Computed values

* CrSiTe$_3$ (R$\bar{3}$), nanosheet, thickness 1 layer: DFT-PBE (remark: doubtful: it includes the strain energy of another functional's geometry) formation enthalpy -0.18 eV atom⁻¹
* β-Ge$_3$N$_4$ (P6$_3$/m): MACE-MPA-0+D3(BJ) (machine-learned potential) formation enthalpy -0.21 eV atom⁻¹; vs expt.: Ge3N4 (phase not stated): formation enthalpy -65.3 kJ/mol (298 K)
* MoSeTe (R3m): PET-OMAD-S+D3(BJ) (machine-learned potential) formation enthalpy -0.46 eV atom⁻¹
* platinum nickel silicide (PtNiSi$_2$) (Pmc2$_1$): DFT (r2SCAN) formation enthalpy -0.58 eV atom⁻¹
* Al4SnSiO10 (Amm2): DFT-PBEsol formation enthalpy -2.70 eV atom⁻¹
* wurtzite MgO (P6$_3$mc): AM05 (remark: doubtful: it includes the strain energy of another functional's geometry) formation enthalpy -2.55 eV atom⁻¹; vs expt.: MgO (Fm-3m): formation enthalpy -600 kJ/mol (powder, tabulated experimental enthalpy)
* Mn$_2$P$_2$As$_3$Cl$_3$ (P31m), nanosheet, thickness 1 layer: PET-OMat-S (machine-learned potential) (remark: doubtful: it includes the strain energy of another functional's geometry) formation enthalpy -0.34 eV atom⁻¹
* Ti$_2$CN (P4/mmm): MACE-MPA-0 (machine-learned potential) formation enthalpy -1.37 eV atom⁻¹
* silver barium nitride (AgBa$_3$N) (P6$_3$/mmc): PET-OMAD-S (machine-learned potential) formation enthalpy -0.30 eV atom⁻¹
* TiBr$_3$Cl (P2): vdW-DF-cx formation enthalpy -1.68 eV atom⁻¹
* ordered FeSn$_{0.5}$Ge$_{0.5}$ (P$\bar{6}$m2): LAK (remark: doubtful: it includes the strain energy of another functional's geometry) formation enthalpy 0.31 eV atom⁻¹
* ordered Sb$_2$Se$_{1.5}$Te$_{1.5}$ (C2/m): PET-OMAD-S+D3(BJ) (machine-learned potential) formation enthalpy -0.18 eV atom⁻¹
* Sc$_3$GaBAlN$_6$ (Cm): DFT (r2SCAN) (remark: doubtful: it includes the strain energy of another functional's geometry) formation enthalpy -1.33 eV atom⁻¹
* Ti$_{12}$BCSi$_4$ (P$\bar{6}$2m): DFT-PBEsol (remark: doubtful: it includes the strain energy of another functional's geometry) formation enthalpy -0.71 eV atom⁻¹
* yttrium silver lead silicide (Y$_3$Ag$_3$PbSi$_2$) (P$\bar{6}$): PET-MAD-S 1.6 (machine-learned potential) formation enthalpy -0.58 eV atom⁻¹
* NiSe (P4/nmm): MACE-MPA-0 (machine-learned potential) (remark: doubtful: it includes the strain energy of another functional's geometry) formation enthalpy -0.21 eV atom⁻¹; vs expt.: NiSe (phase not stated): formation enthalpy -74.893 kJ/mol
* Cu2SO5 (C2/m): MACE-MPA-0 (machine-learned potential) formation enthalpy -1.09 eV atom⁻¹; vs expt.: formation enthalpy -223.8 kcal/mol (single crystal, 298 K)
* ordered MoS$_{0.75}$Te$_{1.25}$ (Pm): DFT (LDA) (remark: doubtful: it includes the strain energy of another functional's geometry) formation enthalpy -0.55 eV atom⁻¹
* ordered Ga$_{0.5}$Al$_{0.5}$As$_{0.25}$Sb$_{0.75}$ (Pm): PBE+D3(BJ) (remark: doubtful: it includes the strain energy of another functional's geometry) formation enthalpy -0.15 eV atom⁻¹
* hafnium titanium nitride (Hf$_2$TiN$_2$) (P2/m): LAK (remark: doubtful: it includes the strain energy of another functional's geometry) formation enthalpy -1.54 eV atom⁻¹
* thallium lead bromide (TlPbBr$_3$) (Pnma): DFT-PBE formation enthalpy -1.01 eV atom⁻¹
* BaSrHf2O6 (Cmmm): DFT (r2SCAN) formation enthalpy -3.63 eV atom⁻¹
* indium silver oxide (InAg$_3$O$_2$) (Pmma): SevenNet-0 (machine-learned potential) (remark: doubtful: it relaxed to a cell whose proportions differ from the given one's by over 8%) formation enthalpy -0.25 eV atom⁻¹
* SiSe$_2$ (Ibam): RPBE+D3 (remark: doubtful: it includes the strain energy of another functional's geometry) formation enthalpy -0.44 eV atom⁻¹; vs expt.: formation enthalpy -180 kJ/mol (298 K, thermochemical tables)